{"formula": "MnPd4Ni", "sg": "P-1", "xc": "HSE06", "remark": "doubtful: it includes the strain energy of another functional's geometry", "formation energy [eV/atom]": -0.4}
{"formula": "Y2STeH2", "sg": "P-3m1", "xc": "LDA", "remark": "doubtful", "electron effective mass [m_e]": 0.25}
{"formula": "HgCoC4N4Se4", "sg": "I-4", "case": "+1.6% biaxial strain in the (001) plane", "lab value": "unstrained HgCoC4N4Se4 (I-4): volume 21.00 Å³/atom (213 K, diffraction)", "xc": "PET-OMat-S+D3(BJ) (machine-learned potential)", "remark": "doubtful: it relaxed to a cell whose proportions differ from the given one's by over 8%", "volume [Å³/atom]": 21}
{"formula": "CsRb2Au3Sb2", "sg": "R-3m", "xc": "PET-OMat-S (machine-learned potential)", "lowest optical phonon at the zone centre (negative if imaginary) [cm⁻¹]": 28.74}
{"formula": "NbW5Mo2", "sg": "P4/mmm", "xc": "PBEsol", "density of states within about 0.4 eV of the Fermi level [states/eV per atom]": 0.463, "shear modulus (Hill average) [GPa]": 147.6, "Young's modulus (Hill average) [GPa]": 379.7, "highest zone-centre vibration of the computed cell [cm⁻¹]": 275.6, "energy relative to the I4/mmm order [meV/atom]": 0.511, "Poisson's ratio (Hill average)": 0.286}
{"formula": "CoPtIr2Si5", "sg": "P3m1", "xc": "PET-OMat-S (machine-learned potential)", "elastic constant C44 [GPa]": 27.49, "Poisson's ratio (Hill average)": 0.430, "longitudinal speed of sound in a polycrystal [km/s]": 4.541, "transverse speed of sound in a polycrystal [km/s]": 1.595, "elastic Debye temperature [K]": 218.2}
{"formula": "Sc2NbSb", "sg": "P4/mmm", "xc": "MS-B86bl", "density of states within about 0.2 eV of the Fermi level [states/eV per atom]": 1.168, "mean Fermi velocity [10⁵ m/s]": 2.885}
{"formula": "tetragonal PbTiO3", "sg": "P4mm", "case": "+0.75% shear strain between [110] and [001]", "xc": "HSE06", "remark": "doubtful: the differences between the cells may be largely numerical noise or rounding", "computed band gap [eV]": 3.2}
{"formula": "SrPb5Te6", "sg": "C2/m", "xc": "r2SCAN", "volume [Å³/atom]": 35}
{"formula": "Be3ZnTe3S", "sg": "Ima2", "xc": "HSE06", "formation energy [eV/atom]": -0.6}
{"formula": "Hf2ZrTiSe8", "sg": "P2", "case": "+1.6% biaxial strain in the (100) plane", "xc": "rev-vdW-DF2", "remark": "doubtful: the gap is so narrow that the bands may be crossed or inverted", "computed band gap [eV]": 0.0}
{"formula": "AgRuNi2C", "sg": "P4/mmm", "case": "lattice parameters set to MgRuNi2C values", "xc": "r2SCAN", "mean distance to the nearest neighbour [Å]": 2.078, "mean distance from the Ag site to its 12 nearest neighbours [Å]": 2.732}
{"formula": "BiInS3", "sg": "Cmc21", "xc": "rev-vdW-DF2", "formation energy [eV/atom]": -0.5}
{"formula": "VW3NiSi7", "sg": "Pmm2", "xc": "PBEsol", "formation energy [eV/atom]": 0.0}
{"formula": "ZrCo2Sb2", "sg": "P-3m1", "case": "under 1.5 GPa pressure", "xc": "WC", "density of states within about 0.2 eV of the Fermi level [states/eV per atom]": 0.787}
{"formula": "TiNbPd4", "sg": "C2/m", "xc": "MACE-MPA-0 (machine-learned potential)", "remark": "without LO-TO splitting", "highest zone-center phonon [cm-1]": 226}
{"formula": "In2Al5Sb6As", "sg": "R3m", "case": "(0001)-plane biaxial strain: -4.5%", "xc": "r²SCAN-L", "volume [Å³/atom]": 28}
{"formula": "Zr6CrSb2", "sg": "P-62m", "xc": "HSE06", "formation energy [eV/atom]": -0.4}
{"formula": "Au6InSn2", "sg": "C2/m", "xc": "PBEsol", "density of states within about 0.2 eV of the Fermi level [states/eV per atom]": 0.353}
{"formula": "Nb2Mo5Co", "sg": "Pmmm", "xc": "PET-OMat-S (machine-learned potential)", "volume [Å³/atom]": 16}
{"formula": "VZnGa", "sg": "P63/mmc", "case": "at 1.5 GPa", "xc": "PBEsol+D3(BJ)-ATM", "density of states within about 0.2 eV of the Fermi level [states/eV per atom]": 0.607, "spin polarisation near the Fermi level [%]": 42.12, "largest spin moment on one atom [μB]": 0.913, "magnetocrystalline anisotropy (positive for an easy axis) [meV/atom]": -0.065, "magnetocrystalline anisotropy per volume (positive for an easy axis) [MJ/m³]": -0.792, "orbital moment of the most magnetic element [μB]": -0.014}
{"formula": "Cr2Ru3Sn", "sg": "P4/mmm", "xc": "WC", "computed band gap [eV]": 0.0}
{"formula": "ordered Mg0.5Cd0.5PbO2", "sg": "Pmm2", "xc": "r²SCAN+rVV10", "hole mass (harmonic mean over directions) [m_e]": 0.829, "median energy of the optical transitions [eV]": 5.268}
{"formula": "Eu2Au4GaGe3", "sg": "P-4m2", "xc": "r2SCAN", "computed band gap [eV]": 0.0}